We ran HSE06 on Nb3WSe6 (space group R3) and found that its computed energy gap is 0.0 eV.
We ran EAM (force field) on hunchunite (Au2Pb) (-1.5% biaxial strain in (001), no Poisson relaxation) and found that its lowest zone-centre optic mode frequency (negative when imaginary) is 46.83 cm⁻¹.
When the Ni-Cu-Al compound NiCu2Al4 (space group Cmmm) is calculated with HSE06 (remark: without LO-TO splitting), the highest optical phonon frequency at Γ is 369 cm⁻¹.
We ran HSE06 on RbAuS2 (rubidium gold sulfide) (space group Cmcm) (remark: doubtful) and found that its hole effective mass mh* harmonically averaged over directions is 1.229 m_0.
When MgAgGaTe3 (magnesium silver gallium telluride) (space group Cm) is calculated with PET-MAD-S 1.6 (machine-learned potential) (remark: without LO-TO splitting), the highest optical phonon frequency at Γ is 269 cm⁻¹.
When La3MnAlS7 (space group P63) (no spin) is calculated with PBEsol, the computed energy gap is 0.0 eV.
When Ti8Al4CN3 (space group P-3m1) (-3% axial strain along [1-100] at fixed cross-section) is calculated with r²SCAN, the mean nearest-neighbour distance is 2.240 Å, the shortest Al–neighbor distance in the first coordination shell is 2.799 Å and the longest Al–X distance (X = first-shell neighbor) is 3.000 Å.
When the La-Ni-In compound La2Ni2In (space group P4/mbm) is calculated with optB88-vdW, the density of states within about 0.2 eV of the Fermi energy is 0.690 states/eV per atom.
When Cd2Zn2Se3Te (space group C2) is calculated with vdW-DF-cx (remark: doubtful: it includes the strain energy of another functional's geometry), the formation energy is -0.5 eV atom⁻¹.
We ran EAM (force field) on Au5Al (space group P4/mmm) (+1.6% biaxial strain in the (001) plane) and found that its E_strain is 1.831 meV per atom and its mean in-plane stress σ∥ (positive = tensile) is 1.170 GPa.
When ScInAlN3 (scandium indium aluminum nitride) (space group P3m1) (ε_[0001] = +2.4%, uniaxial) is calculated with LAK, the computed energy gap is 1.5 eV.
We ran HSE06 on the Rh-Ag compound RhAg7 (space group Fm-3m) and found that its compression modulus is 104 GPa.
When Pb3O4 (space group Pbam) (+1% biaxial strain in the (001) plane, other dimensions held) is calculated with r²SCAN+rVV10, the electron effective mass m* is 0.54 m_0.
When CaCuTe2 (calcium copper telluride) (space group P4/mmm) (with the lattice vectors of CaAgTe2) is calculated with r²SCAN, the power reflection coefficient at 589 nm is 20.96 %, the refractive index n (λ = 589 nm) is 2.334, the imaginary part of the refractive index at 589 nm is 0.835, the refractive index n (λ = 193 nm) is 1.735 and the imaginary part of the refractive index at 193 nm is 1.944.
We ran PBEsol on cesium hexafluorobromate (space group R-3m) (ε_[0001] = +1.5%, uniaxial) and found that its V/N is 19 Å³/atom. As measured, unstrained CsBrF6 (R-3) has a volume of 17.48 Å³/atom (diffraction).
We ran GLLB-SC on B-type yttrium oxide (under 20 GPa) (remark: doubtful) and found that its electron effective mass m* is 1.38 m_0.